Computed values

Q: What does DFT (r2SCAN) give for CsLuTe2 [R-3m]?
A: The average volume per atom is 38.4 Å³ per atom.

Task: estimate the DFT (r2SCAN) result for Na2AgSn [R3m].
Answer: average volume per atom 25.0 Å³ per atom

Q: What does r²SCAN+rVV10 give for ZrIBr [P-6m2]?
A: The average volume per atom is 27.9 Å³ per atom.

Task: estimate the r²SCAN+U result for Li3FeMoO5 [P-1].
Answer: average volume per atom 9.3 Å³ per atom

Q: What does DFT (r2SCAN) give for Na2SnI4 [Fmmm]?
A: The average volume per atom is 38.5 Å³ per atom.

Q: What does DFT (r2SCAN) give for HfZrN2Se [P-3m1]?
A: The average volume per atom is 15.1 Å³ per atom.

Q: What does DFT (PBEsol) give for Y2ZnH2 [I4/mmm]?
A: The average volume per atom is 15.6 Å³ per atom.

Task: estimate the DFT (r2SCAN) result for PtSiSb [P2_1/c].
Answer: average volume per atom 19.7 Å³ per atom
In experiments on PtSiSb (Pbca), the volume is 18.99 Å³/atom (diffraction).

Task: estimate the r²SCAN+rVV10 result for CaGe3Te4 [R3m].
Answer: average volume per atom 29.3 Å³ per atom

Task: estimate the r²SCAN+rVV10 result for AuPF2 [I-42d].
Answer: average volume per atom 23.4 Å³ per atom

Q: What does DFT (r2SCAN) give for ordered Mg0.5Cd0.5Se2C2N2 [P-1]?
A: The average volume per atom is 21.0 Å³ per atom.

Q: What does DFT (PBEsol) give for SrAcAlO4 [I4mm]?
A: The average volume per atom is 13.1 Å³ per atom.

Task: estimate the r²SCAN+rVV10 result for Cs2ZrI6 [P-3m1].
Answer: average volume per atom 43.0 Å³ per atom

Task: estimate the DFT (r2SCAN) result for CaMgCd2 [Fm-3m].
Answer: average volume per atom 23.9 Å³ per atom

Q: What does DFT (r2SCAN) give for Cs3PdH3 [P4/mmm]?
A: The average volume per atom is 28.9 Å³ per atom.

Task: estimate the DFT (r2SCAN) result for LiGa2 [I4/mmm].
Answer: average volume per atom 17.6 Å³ per atom